crystal & symmetry & system & experimental value & method & remark & result \\
\hline
zinc blende ZnSe & F$\bar{4}$3m & under biaxial strain of -1% in the (111) plane & unstrained ZnSe (F-43m): hole mobility = 28 cm²/(V s) (298 K); unstrained ZnSe (zincblende, F-43m): electron mobility = 530 cm²/(V s) (298 K) & PBEsol on HSE06 bands + spin-orbit coupling & - & direction-averaged μ$_e$ at 300 K 809.7 cm²/Vs; mean mobility of electrons parallel to the strained plane at T = 300 K 799.7 cm²/Vs; electron mobility perpendicular to the strained plane at 300 K 829.6 cm²/Vs; isotropically averaged hole mobility (T = 300 K) 98.49 cm²/Vs; mean in-plane hole mobility at 300 K (plane of strain) 122.0 cm²/Vs; mobility of holes along the normal to the strained plane at T = 300 K 51.48 cm²/Vs \\
HAlO2 & Pmn21 & +3% biaxial strain in the (001) plane & - & PBEsol on HSE06 bands + spin-orbit coupling & - & direction-averaged μ$_e$ at 300 K 205.6 cm²/Vs; mean mobility of electrons parallel to the strained plane at T = 300 K 216.2 cm²/Vs; electron mobility perpendicular to the strained plane at 300 K 184.6 cm²/Vs \\
CuAu-ordered Ga$_{0.5}$Al$_{0.5}$N & P$\bar{4}$m2 & under biaxial strain of +0.8% in the (001) plane & Ga0.5Al0.5N (alloy, P63mc): electron mobility = 33.6 cm²/(V s) (film, doped, 1.4e+18 carriers per cm³, 295 K, Hall mobility, van der Pauw Hall effect) & PBEsol on HSE06 bands + spin-orbit coupling & doubtful & direction-averaged μ$_e$ at 300 K 1044 cm²/Vs; mean mobility of electrons parallel to the strained plane at T = 300 K 1122 cm²/Vs \\
Sc2InN3 & P-3m1 & - & - & PBEsol on HSE06 bands + spin-orbit coupling & - & direction-averaged μ$_e$ at 300 K 193.6 cm²/Vs; ab-plane electron mobility μ$_e$ at T = 300 K 201.6 cm²/Vs; electron mobility along the c axis at 300 K 177.7 cm²/Vs; isotropically averaged hole mobility (T = 300 K) 197.5 cm²/Vs; hole mobility within the (001) plane at 300 K 240.4 cm²/Vs; mobility of holes in the c direction at 300 K 111.7 cm²/Vs \\
wurtzite InN & - & under biaxial strain of +1.2% in the (0001) plane & InN (wurtzite, P63mc): electron mobility = 3200 cm²/(V s) (298 K, low doping); unstrained InN (wurtzite, P63mc): hole mobility = 30 cm²/(V s) (300 K) & PBEsol on HSE06 bands + spin-orbit coupling & - & direction-averaged μ$_e$ at 300 K 5108 cm²/Vs; mean mobility of electrons parallel to the strained plane at T = 300 K 5515 cm²/Vs; electron mobility perpendicular to the strained plane at 300 K 4296 cm²/Vs; isotropically averaged hole mobility (T = 300 K) 54.56 cm²/Vs; mean in-plane hole mobility at 300 K (plane of strain) 46.05 cm²/Vs; mobility of holes along the normal to the strained plane at T = 300 K 71.58 cm²/Vs \\
MgPbSe$_2$ (magnesium lead selenide) & R$\bar{3}$m & - & - & PBEsol on HSE06 bands + spin-orbit coupling & - & direction-averaged μ$_e$ at 300 K 81.00 cm²/Vs; ab-plane electron mobility μ$_e$ at T = 300 K 60.58 cm²/Vs; electron mobility along the c axis at 300 K 121.8 cm²/Vs; isotropically averaged hole mobility (T = 300 K) 160.4 cm²/Vs; hole mobility within the (001) plane at 300 K 125.9 cm²/Vs; mobility of holes in the c direction at 300 K 229.3 cm²/Vs \\
ordered Sc$_{0.5}$Ga$_{0.5}$N & R$\bar{3}$m & - & - & PBEsol on HSE06 bands + spin-orbit coupling & doubtful & direction-averaged μ$_e$ at 300 K 274.3 cm²/Vs; ab-plane electron mobility μ$_e$ at T = 300 K 265.3 cm²/Vs; electron mobility along the c axis at 300 K 292.3 cm²/Vs; isotropically averaged hole mobility (T = 300 K) 114.8 cm²/Vs; hole mobility within the (001) plane at 300 K 53.86 cm²/Vs; mobility of holes in the c direction at 300 K 236.8 cm²/Vs \\
zinc blende BeS & - & +1% axial strain in the [110] direction & - & PBEsol on HSE06 bands + spin-orbit coupling & - & direction-averaged μ$_e$ at 300 K 567.8 cm²/Vs; longitudinal electron mobility (parallel to stress, 300 K) 719.7 cm²/Vs; average μ$_e$ perpendicular to the stress direction at T = 300 K 491.8 cm²/Vs; isotropically averaged hole mobility (T = 300 K) 167.8 cm²/Vs; μ$_p$ (∥ stress, 300 K) 103.9 cm²/Vs; average hole mobility perpendicular to the stress at 300 K 199.8 cm²/Vs \\
2H-ZnS & - & under biaxial strain of +2.25% in the (0001) plane & unstrained ZnS (phase not stated): electron mobility = 180 cm²/(V s) (300 K, high-purity), hole mobility = 10 cm²/(V s) (300 K, high-purity) & PBEsol on HSE06 bands + spin-orbit coupling & - & direction-averaged μ$_e$ at 300 K 413.5 cm²/Vs; mean mobility of electrons parallel to the strained plane at T = 300 K 415.8 cm²/Vs; electron mobility perpendicular to the strained plane at 300 K 408.7 cm²/Vs; isotropically averaged hole mobility (T = 300 K) 54.66 cm²/Vs; mean in-plane hole mobility at 300 K (plane of strain) 34.18 cm²/Vs; mobility of holes along the normal to the strained plane at T = 300 K 95.61 cm²/Vs \\
BeCdSSe & P3m1 & under biaxial strain of -2.25% in the (0001) plane & - & PBEsol on HSE06 bands + spin-orbit coupling & - & direction-averaged μ$_e$ at 300 K 382.2 cm²/Vs; mean mobility of electrons parallel to the strained plane at T = 300 K 297.6 cm²/Vs; electron mobility perpendicular to the strained plane at 300 K 551.3 cm²/Vs; isotropically averaged hole mobility (T = 300 K) 76.78 cm²/Vs; mean in-plane hole mobility at 300 K (plane of strain) 99.58 cm²/Vs; mobility of holes along the normal to the strained plane at T = 300 K 31.17 cm²/Vs \\
AlSb (aluminum antimonide) & F$\bar{4}$3m & - & electron mobility = 200 cm²/(V s) (cubic, 300 K), hole mobility = 400 cm²/(V s) (zincblende, 300 K) & PBEsol on HSE06 bands + spin-orbit coupling & - & direction-averaged μ$_e$ at 300 K 343.0 cm²/Vs; mean mobility of electrons parallel to the strained plane at T = 300 K 343.0 cm²/Vs; electron mobility perpendicular to the strained plane at 300 K 343.0 cm²/Vs; isotropically averaged hole mobility (T = 300 K) 465.0 cm²/Vs; mean in-plane hole mobility at 300 K (plane of strain) 465.0 cm²/Vs; mobility of holes along the normal to the strained plane at T = 300 K 465.0 cm²/Vs \\
ZnSiN$_2$ & R$\bar{3}$m & under biaxial strain of -1.6% in the (0001) plane & - & PBEsol on HSE06 bands + spin-orbit coupling & - & direction-averaged μ$_e$ at 300 K 131.5 cm²/Vs; mean mobility of electrons parallel to the strained plane at T = 300 K 121.6 cm²/Vs; electron mobility perpendicular to the strained plane at 300 K 151.3 cm²/Vs; isotropically averaged hole mobility (T = 300 K) 58.67 cm²/Vs; mean in-plane hole mobility at 300 K (plane of strain) 42.25 cm²/Vs; mobility of holes along the normal to the strained plane at T = 300 K 91.52 cm²/Vs \\
antifluorite Na$_2$S & Fm$\bar{3}$m & - & - & PBEsol on HSE06 bands + spin-orbit coupling & - & direction-averaged μ$_e$ at 300 K 85.52 cm²/Vs; mean mobility of electrons parallel to the strained plane at T = 300 K 85.52 cm²/Vs; electron mobility perpendicular to the strained plane at 300 K 85.52 cm²/Vs \\
O3-NaRhO$_2$ & - & - & - & PBEsol on HSE06 bands + spin-orbit coupling & - & direction-averaged μ$_e$ at 300 K 48.05 cm²/Vs; ab-plane electron mobility μ$_e$ at T = 300 K 54.74 cm²/Vs; electron mobility along the c axis at 300 K 34.66 cm²/Vs; mean mobility of electrons parallel to the strained plane at T = 300 K 54.74 cm²/Vs; electron mobility perpendicular to the strained plane at 300 K 34.66 cm²/Vs \\
wurtzite BeO & - & - & - & PBEsol on HSE06 bands + spin-orbit coupling & - & direction-averaged μ$_e$ at 300 K 456.3 cm²/Vs; ab-plane electron mobility μ$_e$ at T = 300 K 458.5 cm²/Vs; electron mobility along the c axis at 300 K 451.8 cm²/Vs \\
AlBP$_2$ & P3m1 & - & - & PBEsol on HSE06 bands + spin-orbit coupling & - & direction-averaged μ$_e$ at 300 K 608.3 cm²/Vs; ab-plane electron mobility μ$_e$ at T = 300 K 543.7 cm²/Vs; electron mobility along the c axis at 300 K 737.5 cm²/Vs; longitudinal electron mobility (parallel to stress, 300 K) 543.7 cm²/Vs; average μ$_e$ perpendicular to the stress direction at T = 300 K 640.6 cm²/Vs; isotropically averaged hole mobility (T = 300 K) 270.1 cm²/Vs \\
ZnTe & F-43m & - & electron mobility = 330 cm²/(V s) (zincblende), hole mobility = 100 cm²/(V s) (zinc blende, approximate) & PBEsol on HSE06 bands + spin-orbit coupling & - & direction-averaged μ$_e$ at 300 K 1419 cm²/Vs; mean mobility of electrons parallel to the strained plane at T = 300 K 1419 cm²/Vs; electron mobility perpendicular to the strained plane at 300 K 1419 cm²/Vs; isotropically averaged hole mobility (T = 300 K) 166.1 cm²/Vs; mean in-plane hole mobility at 300 K (plane of strain) 166.1 cm²/Vs; mobility of holes along the normal to the strained plane at T = 300 K 166.1 cm²/Vs \\
Al2AsSb & P-4m2 & +1.5% biaxial strain in the (001) plane & - & PBEsol on HSE06 bands + spin-orbit coupling & - & direction-averaged μ$_e$ at 300 K 1374 cm²/Vs; mean mobility of electrons parallel to the strained plane at T = 300 K 1363 cm²/Vs; electron mobility perpendicular to the strained plane at 300 K 1395 cm²/Vs; isotropically averaged hole mobility (T = 300 K) 277.1 cm²/Vs; mean in-plane hole mobility at 300 K (plane of strain) 273.0 cm²/Vs \\
antifluorite Be$_2$C & - & -0.8% axial strain in the [111] direction & - & PBEsol on HSE06 bands + spin-orbit coupling & - & direction-averaged μ$_e$ at 300 K 2225 cm²/Vs; longitudinal electron mobility (parallel to stress, 300 K) 2229 cm²/Vs; average μ$_e$ perpendicular to the stress direction at T = 300 K 2222 cm²/Vs; isotropically averaged hole mobility (T = 300 K) 962.5 cm²/Vs; μ$_p$ (∥ stress, 300 K) 1456 cm²/Vs; average hole mobility perpendicular to the stress at 300 K 715.9 cm²/Vs \\
SrAlGeH & P3m1 & +2% biaxial strain in the (0001) plane & - & PBEsol on HSE06 bands + spin-orbit coupling & - & direction-averaged μ$_e$ at 300 K 237.4 cm²/Vs; mean mobility of electrons parallel to the strained plane at T = 300 K 313.3 cm²/Vs; electron mobility perpendicular to the strained plane at 300 K 85.73 cm²/Vs; isotropically averaged hole mobility (T = 300 K) 226.6 cm²/Vs; mean in-plane hole mobility at 300 K (plane of strain) 258.9 cm²/Vs; mobility of holes along the normal to the strained plane at T = 300 K 162.0 cm²/Vs \\
cubic AlAs & - & under 4 GPa pressure & AlAs (F-43m) at ambient pressure: hole mobility = 105 cm²/(V s) (300 K); AlAs (cubic, F-43m) at ambient pressure: electron mobility = 180 cm²/(V s) (300 K) & PBEsol on HSE06 bands + spin-orbit coupling & - & direction-averaged μ$_e$ at 300 K 534.0 cm²/Vs; isotropically averaged hole mobility (T = 300 K) 201.4 cm²/Vs \\
rhombohedral Al$_4$C$_3$ & R$\bar{3}$m & under biaxial strain of +0.5% in the (0001) plane & - & PBEsol on HSE06 bands + spin-orbit coupling & - & direction-averaged μ$_e$ at 300 K 213.9 cm²/Vs; mean mobility of electrons parallel to the strained plane at T = 300 K 274.6 cm²/Vs; electron mobility perpendicular to the strained plane at 300 K 92.45 cm²/Vs; isotropically averaged hole mobility (T = 300 K) 22.23 cm²/Vs; mean in-plane hole mobility at 300 K (plane of strain) 27.67 cm²/Vs; mobility of holes along the normal to the strained plane at T = 300 K 11.35 cm²/Vs \\
NaCl-type CaTe & - & - & - & PBEsol on HSE06 bands + spin-orbit coupling & - & direction-averaged μ$_e$ at 300 K 93.77 cm²/Vs; isotropically averaged hole mobility (T = 300 K) 77.67 cm²/Vs \\
zinc-blende AlP & F-43m & -3% biaxial strain in the (001) plane & unstrained AlP (F-43m): electron mobility = 80 cm²/(V s) (295 K, Hall mobility) & PBEsol on HSE06 bands + spin-orbit coupling & - & direction-averaged μ$_e$ at 300 K 605.8 cm²/Vs; mean mobility of electrons parallel to the strained plane at T = 300 K 529.9 cm²/Vs; electron mobility perpendicular to the strained plane at 300 K 757.6 cm²/Vs; isotropically averaged hole mobility (T = 300 K) 163.0 cm²/Vs; mean in-plane hole mobility at 300 K (plane of strain) 173.5 cm²/Vs; mobility of holes along the normal to the strained plane at T = 300 K 142.1 cm²/Vs \\